Calculated properties

## Mg2HgZnSe4 (space group I-42m), Be substituting for Mg, 1 in 8
WC results
theoretical largest E_g near the Fermi energy: 1.031 eV
theoretical occupied-unoccupied gap: 1.031 eV

## Ga2AlN3 (space group Pm), neutral Ga vacancy (site 4 of 4), 48-atom cell
HSE06 results
theoretical largest E_g near the Fermi energy: 1.468 eV
theoretical occupied-unoccupied gap: 0.901 eV
net μ_spin per cell: 3 μB
maximum atom-resolved spin moment: 0.598 μB
observed: Ga2AlN3 (alloy, P63mc): band gap 4.09 eV (film, photoluminescence peak)

## Al2Ga3InN6 (space group P2), neutral In_Ga (site 1 of 2), simulation box of 24 atoms
HSE06 results
theoretical largest E_g near the Fermi energy: 2.895 eV
theoretical occupied-unoccupied gap: 2.895 eV

## alpha-cristobalite GeO2 (space group P41212), neutral O vacancy, 24-atom cell
PBEsol results
theoretical largest E_g near the Fermi energy: 3.623 eV
theoretical occupied-unoccupied gap: 3.623 eV
observed: undoped GeO2 (rutile, P42/mnm): band gap 4.68 eV

## Sn4TiSe10 (space group P-3m1)
HISS results
theoretical largest E_g near the Fermi energy: 1.115 eV
theoretical occupied-unoccupied gap: 1.115 eV

## AlPtHfLi (space group F-43m)
HSE06 results
theoretical largest E_g near the Fermi energy: 1.796 eV
theoretical occupied-unoccupied gap: 1.796 eV

## hexagonal InGaO3 (space group P63/mmc), Mo substituting for In, 1 in 6
HSE12s results
theoretical largest E_g near the Fermi energy: 1.893 eV
theoretical occupied-unoccupied gap: 1.288 eV
net μ_spin per cell: 3 μB
maximum atom-resolved spin moment: 2.608 μB
observed: undoped InGaO3 (β-Ga2O3 type, C2/m): band gap 3.3 eV (approximate)

## ZnCdMg2S4 (space group I-42m), Ag_Cd, 1 out of 5
HSE06 results
theoretical largest E_g near the Fermi energy: 2.415 eV
theoretical occupied-unoccupied gap: 0.681 eV
net μ_spin per cell: 1 μB
maximum atom-resolved spin moment: 0.244 μB

## AlGa3P4 (space group I2_12_12_1), neutral Vac_P (next to 4 Ga), simulation box of 32 atoms
r2SCAN results
remark: doubtful
theoretical largest E_g near the Fermi energy: 0.502 eV

## AlScY2O6 (space group R-3), Pb_Sc, 1 out of 4
GW (G0W0 from HSE06) results
remark: doubtful
theoretical largest E_g near the Fermi energy: 2.095 eV

## Cd2MgSeTe2 (space group Cm), neutral Vac_Te (site 2 of 4), simulation box of 36 atoms
HSE12 results
theoretical largest E_g near the Fermi energy: 2.240 eV
theoretical occupied-unoccupied gap: 2.240 eV

## chalcopyrite ZnGeAs2
GW (G0W0 from HSE06) results
theoretical largest E_g near the Fermi energy: 1.175 eV
theoretical occupied-unoccupied gap: 1.175 eV
observed: band gap 1.15 eV

## InCd2Sc3O8 (space group Cm), Ga_Cd (site 2 of 2), doped with 25% gallium
LDA results
theoretical largest E_g near the Fermi energy: 1.777 eV
theoretical occupied-unoccupied gap: 0.000 eV

## SnSSe, Sb_S in a sheet, 1 out of 12
HSE06 results
theoretical largest E_g near the Fermi energy: 0.870 eV
theoretical occupied-unoccupied gap: 0.870 eV
net μ_spin per cell: 1 μB
maximum atom-resolved spin moment: 0.356 μB

## HgCd4S4Se (space group Cm)
M08-HX results
theoretical largest E_g near the Fermi energy: 3.654 eV
theoretical occupied-unoccupied gap: 3.654 eV

## YScCSe (space group R3m), neutral Sc-on-Y antisite, 64-atom cell
DD-r2SCANH results
theoretical largest E_g near the Fermi energy: 0.810 eV
theoretical occupied-unoccupied gap: 0.810 eV

## RhAgGeS4 (space group Imma), neutral S_Ge, simulation box of 28 atoms
HSE06 results
theoretical largest E_g near the Fermi energy: 1.169 eV
theoretical occupied-unoccupied gap: 1.169 eV

## cinnabar-type HgTe, Sn_Hg, 1 out of 12
WC results
theoretical largest E_g near the Fermi energy: 0.574 eV
theoretical occupied-unoccupied gap: 0.574 eV
observed: undoped HgTe (F-43m): band gap 0 eV (a semimetal, at an unstated temperature)

## KH4F5 (space group I41/a), Cs substituting for K, 1 in 4
revPBE0 results
theoretical largest E_g near the Fermi energy: 10.46 eV
theoretical occupied-unoccupied gap: 10.46 eV

## Sn5Cd4GeO16 (space group P-1), neutral Vac_O (site 5 of 8), simulation box of 26 atoms
WC results
theoretical largest E_g near the Fermi energy: 0.898 eV
theoretical occupied-unoccupied gap: 0.898 eV

## Zn5CdO6 (space group Pm)
r2SCAN-L results
theoretical largest E_g near the Fermi energy: 0.519 eV
theoretical occupied-unoccupied gap: 0.519 eV

## Ag2Ba2Se3 (space group P-1), neutral Vac_Ag (site 2 of 2), simulation box of 28 atoms
r2SCAN results
theoretical largest E_g near the Fermi energy: 1.777 eV
theoretical occupied-unoccupied gap: 0.000 eV

## ScAlN2 (space group P3m1), Ge substituting for Al (site 1 of 2), 1 in 8
r2SCAN+rVV10 results
theoretical largest E_g near the Fermi energy: 3.245 eV
theoretical occupied-unoccupied gap: 0.000 eV

## InSc5YN7 (space group Cm), neutral Vac_N (site 6 of 7), simulation box of 28 atoms
LDA results
theoretical largest E_g near the Fermi energy: 0.284 eV
theoretical occupied-unoccupied gap: 0.000 eV